First-principles data

GGA-PBEsol predicts that the (001) surface plane of AuAg2Sn4 [C2/m, no. 12] (11.0-Å-thick slab) has a surface energy of 0.68 J/m2.
r²SCAN gives Fe substituting for In (site 1 of 2) in InBP2 [P3m1] (1 in 8) (remark: doubtful) a lattice constant c of 12.68 Å.
r²SCAN predicts that hexagonal strontium nickelate has a volume of 11.9 Å³/atom.
GGA-PBEsol gives the (010) surface plane of Al3PAs2 [Cmc2_1, no. 36] (10.3-Å-thick slab) a calculated band gap of 1.53 eV.
MS-B86bl gives a (0001) slab of CoCu4 (~10 Å slab cut parallel to {111} of the cubic parent structure, with Ag occupying the outermost Cu sites) a density of states within about 0.2 eV of the Fermi level of 0.395 states/eV per atom, a spin polarisation near the Fermi level of -27.88 % and a largest spin moment on one atom of 1.786 μB.
HSE predicts that Ruddlesden-Popper strontium orthotitanate has a calculated widest gap near the Fermi level of 3.520 eV and a calculated gap between filled and empty levels of 3.520 eV. Experimentally, Sr2TiO4 (I4/mmm) has a band gap of 3.52 eV (powder, 295 K, diffuse reflectance).
N12 gives the (11-20) surface plane of Mo4C3 [R3m, no. 160] (7.5-Å-thick slab) a calculated band gap of 0.00 eV.
r2SCAN+rVV10 predicts that ordered In0.125Ga0.875Sb [Fmm2, no. 42] has a calculated widest gap near the Fermi level of 0.405 eV and a calculated gap between filled and empty levels of 0.405 eV.
r²SCAN predicts that the (110) surface plane of VGeO4 [I4_1md, no. 109] (8.9-Å-thick slab) has an ionization potential of 6.12 eV.
rev-vdW-DF2 gives ordered In0.5Ga0.5Se0.25Te0.75 [P3m1, no. 156] a lattice constant a of 4.151 Å and a lattice constant c of 17.10 Å.
GGA-PBEsol predicts that a cadmium atom occupying a vanadium lattice site in V2SiO5 [I4_1/amd, no. 141] (substitution level 1/8) (remark: doubtful: the moment doesn't fit the electron count, so bands are partly filled on this k-mesh) has a density of states within about 0.4 eV of the Fermi level of 0.547 states/eV per atom, a spin polarisation near the Fermi level of 77.32 %, a net spin moment of the cell of 11.22 μB and a largest spin moment on one atom of 1.458 μB.
MS0 predicts that ZrW2O8 [C2/c] has a hole mass (harmonic mean over directions) of 2.491 m_e and a median energy of the optical transitions of 7.204 eV.
PET-OMat-S (machine-learned potential) predicts that In substituting for Si (3-fold site) in Yb3Si5 [P31m] (1 in 15) has a substitution energy of 1.15 eV.
SOGGA gives a lutetium atom occupying a europium lattice site (site 2 of 2) in europium thiosilicate [P2_1/m, no. 11] (25% Lu doping) (remark: doubtful) a net spin moment of the cell of 20.69 μB and a largest spin moment on one atom of 6.600 μB.
GGA-PBEsol predicts that the (001) surface plane of BaAgCrTe3 [P2_1/m, no. 11] (9.5-Å-thick slab) has a work function of 4.97 eV.
rVV10 gives an atomically thin sheet of TaMoTe4 [Pmn2_1, no. 31] (2-layer slab) a calculated band gap of 0.00 eV.